PBEsol predicts that MnFe<sub>2</sub>Pd<sub>3</sub> (P2/m) (with the lattice vectors of MnFe<sub>2</sub>Ni<sub>3</sub>) has a density of states within about 0.2 eV of the Fermi energy of 0.836 states/eV per atom, a spin polarization around the Fermi energy of 2.03 % and a largest single-site spin moment (m<sub>max</sub>) of 2.901 Bohr magnetons.

WC predicts that Ca<sub>2</sub>ZrSnO<sub>6</sub> (P4/mmm) has an effective mass of electrons of 0.32 m₀.

In the lab, Co (Im-3m) shows an ordered moment of 1.7 μB (film, for Co). WC+SOC gives bcc Co a density of states within about 0.2 eV of the Fermi energy of 1.512 states/eV per atom, an average electron speed at the Fermi level of 3.156 10⁵ m/s and a largest single-site spin moment (m<sub>max</sub>) of 1.809 Bohr magnetons.

rev-vdW-DF2 gives Bi<sub>8</sub>S<sub>9</sub> (R-3m) an atomic volume of 27.6 Å³/atom.

LDA (VWN) gives ZrTiMo2Si4 (Pmm2) (-1% uniaxial strain along [001]) a density of states within about 0.2 eV of the Fermi energy of 0.604 states/eV per atom.

r2SCAN predicts that K<sub>2</sub>TaNbO<sub>6</sub> (Pm) (biaxial ε<sub>∥</sub> = -1.5%, (001) plane) has an E(ε) − E(0) of 5.446 meV atom⁻¹ and a half-trace of the in-plane stress tensor (compression negative) of -4.856 GPa.

PET-OMat-S (machine-learned potential) gives HfMnGa<sub>2</sub> (Cmmm) an enthalpy of formation of -0.25 eV/atom.

LDA predicts that TiSi<sub>3</sub>Ge<sub>4</sub> (P-43m) has a lowest q = 0 optical phonon frequency ν<sub>opt</sub> (minus sign if imaginary) of 67.57 cm⁻¹.

r2SCAN predicts that ordered W<sub>0.8</sub>Mo<sub>0.2</sub>N (Cm) (+2% uniaxial deformation along [100]) has an atomic volume of 10.3 Å³/atom.

r2SCAN gives HfSn<sub>3</sub>S<sub>8</sub> (R-3m) a computed electronic band gap of 1.02 eV.

revPBE gives Co<sub>3</sub>PtSi<sub>8</sub> (Pmmm) (remark: doubtful: it includes the strain energy of another functional's geometry) an enthalpy of formation of -0.40 eV/atom.

PBE gives Hf<sub>2</sub>ZrMoO<sub>8</sub> (Amm2) a density of 8.457 g cm⁻³, a mean NN distance of 2.087 Å, an a of 3.576 Å, a cell parameter along the b axis of 7.177 Å, a cell parameter along the c axis of 10.28 Å and a mean bond length between the Mo site and its 4 nearest neighbours of 2.074 Å.

rigid-ion Morse (force field) predicts that TiSiO<sub>4</sub> (P-3m1) (at 2 GPa) has an atomic volume of 19.6 Å³/atom.

rSCAN gives Cs<sub>2</sub>RbAgF<sub>6</sub> (Fm-3m) a density of states within about 0.2 eV of the Fermi energy of 1.001 states/eV per atom.

MACE-MPA-0 (machine-learned potential) predicts that Sr<sub>5</sub>OSe<sub>4</sub> (I4/mmm) has an enthalpy of formation of -2.12 eV/atom.

PBEsol predicts that ZrTi<sub>6</sub>N<sub>7</sub> (C2/m) (biaxial ε<sub>∥</sub> = +0.75%, (001) plane) has an atomic volume of 9.8 Å³/atom.

r2SCAN gives TaNiAl<sub>2</sub> (I4/mmm) a density of states within about 0.2 eV of the Fermi energy of 0.606 states/eV per atom and an average electron speed at the Fermi level of 3.663 10⁵ m/s.

PBEsol gives Li<sub>2</sub>H (P-3m1) an enthalpy of formation of -0.26 eV/atom.

MACE-MPA-0 (machine-learned potential) gives Sc<sub>2</sub>InGaSe<sub>6</sub> (R3) an elastic stiffness coefficient c<sub>44</sub> of 15.72 GPa.

vdW-DF-cx predicts that ordered InP<sub>0.8</sub>As<sub>0.2</sub> (R3m) has a computed direct band gap of 0.185 eV.

LDA predicts that Sn7ZnO8 (Cm) (-1% uniaxial strain along [100]) has an effective mass of electrons of 0.45 m₀.

In the lab, Ga2Se3 (Cc) shows a volume of 24.56 Å³/atom (diffraction). PBE+D3(BJ) predicts that Ga2Se3 (R-3m) has an atomic volume of 21.2 Å³/atom.

LDA gives ZnTiMoO<sub>6</sub> (Cm) a computed electronic band gap of 2.08 eV.

PET-OMat-S (machine-learned potential) gives Ta<sub>2</sub>MoC<sub>3</sub> (P-3m1) a compression modulus of 315 GPa.